{"formula": "NaCNS", "sg": "Pnma, orthorhombic", "xc": "PBEsol", "average volume per atom [Å³/atom]": 18.8, "observed": "volume 19.36 Å³/atom (diffraction)"}
{"formula": "MgNi2In4", "sg": "R-3m, rhombohedral", "xc": "r2SCAN", "average volume per atom [Å³/atom]": 20.7}
{"formula": "BaMgAsH", "sg": "P4/nmm, tetragonal", "xc": "TASK", "calculated maximum gap around the Fermi energy [eV]": 2.469, "calculated electronic gap between occupied and empty levels [eV]": 2.469}
{"formula": "In5Ga3P3As5", "sg": "Pmm2, orthorhombic", "xc": "HSE06", "calculated maximum gap around the Fermi energy [eV]": 0.862, "calculated electronic gap between occupied and empty levels [eV]": 0.862}